titanium oxyfluoride in No. 100 was studied in r2SCANh, where its calculated band gap equals 4.50 eV. Experiment gives TiOF2 (cubic, Pm-3m) a band gap of 2.97 eV (powder, UV-Vis diffuse reflectance).